Calculated properties

compound  symmetry  experiment  theory  a-axis lattice constant [angstrom]  unit-cell edge length c [angstrom]
AsCaPt  I4_1md, no. 109  a = 4.18, c = 43.7 Å (tetragonal noncentrosymmetric AsCaPt type, x-ray diffraction)  r2SCAN  4.200  43.81